First-principles data

Formula & Symmetry & Case & Functional & Remark & Result & experiment \\
\hline
Ti2TaBi & P4/mmm & (110) surface, 12.3 Å film & DFT-HSE06 & - & density of states within about 0.2 eV of the Fermi level 0.513 states/eV per atom & - \\
(100) V$_{5}$Al$_{3}$ surface & No. 139 & thickness t = 9.1 Å & r²SCAN+D3(BJ)-ATM & - & density of states within about 0.2 eV of the Fermi level 0.816 states/eV per atom & - \\
cubic Laves phase ZrIr$_{2}$ & - & - & DFT-PBEsol & - & volume 16.5 Å³/atom & volume 16.61 Å³/atom (diffraction) \\
orthorhombic SrCrMn2F8 (strontium chromium manganese fluoride) & Cmmm, No. 65 & - & SevenNet-l3i5 (machine-learned potential) & not the ground state & lowest optical phonon at the zone centre (negative if imaginary) 56.33 cm⁻¹ & - \\
BaCa3Zr2Ti2O12 & R3m & - & rigid-ion Morse (force field) & - & volume 13.0 Å³/atom & - \\
(110) ZrNbRu$_{2}$ surface & No. 225 & thickness t = 6.7 Å & PBEsol+DMFT & - & largest lasting moment of a d shell in the paramagnet 0.145 μB; largest instantaneous moment of a d shell 1.758 μB; mass enhancement of the quasiparticles 1.123 & - \\
ZrPtZn$_{2}$ & No. 216 & - & r²SCAN+SOC & - & density of states within about 0.2 eV of the Fermi level 0.389 states/eV per atom; mean Fermi velocity 3.410 10⁵ m/s & - \\
CsBeBr$_{3}$ & No. 160 & neutral missing Br atom, relative to the pure elements, supercell of 35 atoms & DFT-r2SCAN & doubtful: it includes the strain energy of another functional's geometry & formation energy 3.92 eV & - \\
In$_{4}$AlPAs$_{4}$ & No. 8 & neutral Al antisite on the In site (site 4 of 4), relative to the pure elements, supercell of 30 atoms & DFT (LDA) & doubtful: it includes the strain energy of another functional's geometry & formation energy -0.38 eV & - \\
BaPdCuSi & No. 160 & - & PET-OMat-S (machine-learned potential) & - & formation energy -0.46 eV/atom & - \\
CrRh$_{4}$ & - & (110)-cut slab, roughly 13 Å in thickness, a {210} face of the cubic parent, outermost rhodium substituted with iridium & DFT-PBEsol & - & mean distance to the nearest neighbour 2.543 Å; height between the outermost atoms 11.32 Å; distance from a replaced site to the nearest atom of the rest of the film 2.449 Å & - \\
ScIn$_{2}$Hf$_{4}$N$_{7}$ & No. 12 & Ge at the In position, substitution level 1/4 & DFT (LDA) & - & density of states within about 0.4 eV of the Fermi level 0.181 states/eV per atom & - \\
hexagonal Ta$_{2}$N & No. 162 & Sc at the Ta position, substitution level 1/18 & DFT-r2SCAN & - & lattice constant a 5.299 Å; lattice constant c 4.934 Å; mean distance from the doped site to its 3 nearest neighbours 2.191 Å; change in volume per atom 0.422 % & - \\
Nb4AlC2P & P-6m2 & - & SevenNet-0 (machine-learned potential) & - & volume 14.3 Å³/atom & - \\
LiCrSe2 & P-3m1 & (10-10) surface, 9.5 Å film & SevenNet-0 (machine-learned potential) & - & surface energy 0.48 J/m2 & - \\
Ti$_{2}$Pt$_{9}$In & No. 123 & neutral missing Pt atom (site 3 of 4), relative to the pure elements, supercell of 24 atoms & PET-OMat-S (machine-learned potential) & - & formation energy 2.07 eV & - \\
CuIrS2 & P21/m & (110) surface, 12.2 Å film & HSE12 & - & calculated smallest direct gap 2.147 eV & - \\
BaSrPt$_{2}$In$_{4}$ & No. 2 & - & TASK & - & density of states within about 0.4 eV of the Fermi level 0.356 states/eV per atom & - \\
TiTaWRu & No. 99 & neutral missing W atom, simulation box of 32 atoms & DFT-r2SCAN & - & mean outward shift of the defect site's first shell of neighbours -0.035 Å; largest shift of a host atom 0.071 Å & - \\
(110) Fr$_{2}$PdH$_{6}$ surface & No. 225 & thickness t = 9.6 Å & DFT-r2SCAN & - & electron affinity 1.50 eV & - \\
ReTe$_{2}$ & - & neutral missing Te atom (site 1 of 4) in a sheet, simulation box of 36 atoms & DFT-r2SCAN & doubtful & ionization potential 4.51 eV & - \\
Zr2CoNiSb2 & Fdd2 & Pt substituting for Co, 1 in 4 & DFT-HSE06 & doubtful: it includes the strain energy of another functional's geometry & substitution energy -0.69 eV & - \\
Sb$_{4}$TeSe$_{3}$Br$_{4}$ & No. 156 & - & SCAN+rVV10 & - & formation energy -0.50 eV/atom & - \\
(001) Zr$_{2}$O surface & No. 136 & thickness t = 9.8 Å & DFT-r2SCAN & - & work function 3.30 eV & - \\